cubic CaZrO3 in #221 was studied in PBE, where its density equals 4.202 g/cm³, its mean distance to the nearest neighbour equals 2.240 Å, its lattice constant a equals 4.138 Å and its mean distance from the Zr site to its 6 nearest neighbours equals 2.069 Å. When it is measured, a = 4.02 Å (diffraction). When CaZrO3 (perovskite type, Pnma) is measured, the density is 4.621 g/cm³ (X-ray cell volume).

VO2(R) (ε_[100] = -1%, uniaxial) was studied in PBEsol, where its density of states within about 0.2 eV of the Fermi level equals 0.501 states/eV per atom, its spin polarisation near the Fermi level equals 84.07 %, its largest spin moment on one atom equals 0.802 μB, its energy relative to the unstrained cell equals 0.435 meV/atom and its uniaxial stress, positive in tension equals -1.418 GPa.

Within WC, ordered W0.5Mo0.5S1.75Se0.25 in #6 (-3% [010] uniaxial strain, lateral dimensions fixed) (remark: doubtful) is found to have an electron effective mass of 0.56 m_e.

CrMoC2 in R-3m was studied in SevenNet-0 (machine-learned potential), where its lowest optical phonon at the zone centre (negative if imaginary) equals -90.42 cm⁻¹.

Within PBE+U, RbCoS2O8 in #12 is found to have a magnetic moment of 0.00 μB/atom.

Within LDA, a free-standing 2D crystal of CuAlPBr (-1% in-plane biaxial strain) (remark: doubtful) is found to have a work function of 4.75 eV.

Within HSE06, a sheet of GaS is found to have a calculated smallest direct gap of 3.226 eV.

CrFeAlSb in #4 was studied in r2SCAN (remark: doubtful: the average over energy may be far from the value at the Fermi level itself, and can even change the other way), where its density of states within about 0.2 eV of the Fermi level equals 0.501 states/eV per atom and its spin polarisation near the Fermi level equals -19.30 %.

TaRu2 in #227 was studied in RPBE (remark: doubtful: it includes the strain energy of another functional's geometry), where its formation energy equals -0.06 eV/atom.

Within PBE, MgPdTe4 in #14 (biaxially strained by -1% in the (010) plane) is found to have a volume of 28.2 Å³/atom.

Within MACE-MPA-0 (machine-learned potential), In2AlP3 in I-4m2 is found to have an elastic constant C44 of 47.45 GPa, a Poisson's ratio (Hill average) of 0.306, a Vickers hardness (empirical estimate) of 5.314 GPa, a longitudinal speed of sound in a polycrystal of 5.643 km/s, a transverse speed of sound in a polycrystal of 2.985 km/s and an elastic Debye temperature of 342.1 K.

Within LDA, Fe3CoPd3 in #8 is found to have a density of states within about 0.2 eV of the Fermi level of 0.922 states/eV per atom, a spin polarisation near the Fermi level of -69.33 % and a largest spin moment on one atom of 2.801 μB.

Within PBE, AuGaPAs in Pm is found to have a density of states within about 0.4 eV of the Fermi level of 0.391 states/eV per atom.

Within PBEsol, ZnGeN2 in #156 is found to have a density of 5.968 g/cm³, a mean distance to the nearest neighbour of 1.881 Å, a lattice constant a of 3.175 Å, a lattice constant c of 5.291 Å and a mean distance from the Ge site to its first shell of neighbours of 1.796 Å.

Within MACE-MPA-0 (machine-learned potential), CoS2 in Pa-3 is found to have a volume of 13.5 Å³/atom. Experiment gives it a volume of 14.16 Å³/atom (295 K, diffraction).

Within SevenNet-l3i5 (machine-learned potential), HfNbO4 in #115 (-3.6% [110] uniaxial strain, lateral dimensions fixed) is found to have an energy relative to the unstrained cell of 17.64 meV/atom and a uniaxial stress, positive in tension of -14.15 GPa.

Within PET-OMat-S (machine-learned potential), Hg3SeTe2 in #156 is found to have a volume of 34.9 Å³/atom.

Within revPBE+D3(BJ), LiAgGeS3 in P21 (+1% biaxial strain in the (001) plane) is found to have a calculated smallest direct gap of 1.751 eV.

Within PBE, cubic perovskite LaFeO3 (at 5 GPa) is found to have a density of states within about 0.2 eV of the Fermi level of 0.496 states/eV per atom and a spin polarisation near the Fermi level of -63.65 %.

InS in #58 ((100) biaxial strain, ε_∥ = +3.6%, ε_⊥ = 0) was studied in PBE, where its calculated band gap equals 1.32 eV. In experiments on unstrained InS (orthorhombic, Pnnm), the band gap is 1.9 eV.

KNbSe2 in #194 ((0001) biaxial strain, ε_∥ = -3%, ε_⊥ = 0) was studied in PBE, where its calculated smallest direct gap equals 1.371 eV.

RuNiGe4 in R-3m (+3% biaxial strain in the (11-20) plane, other dimensions held) was studied in PBE, where its density of states within about 0.2 eV of the Fermi level equals 0.529 states/eV per atom, its energy relative to the unstrained cell equals 22.00 meV/atom and its mean in-plane stress, positive in tension equals 6.333 GPa.

MgCdZn2Te4 in Pm was studied in RPBE+D3, where its formation energy equals -0.49 eV/atom.

Within PBE, B2 RuAl (biaxially strained by +3% in the (001) plane) is found to have a lowest optical phonon at the zone centre (negative if imaginary) of 283.1 cm⁻¹.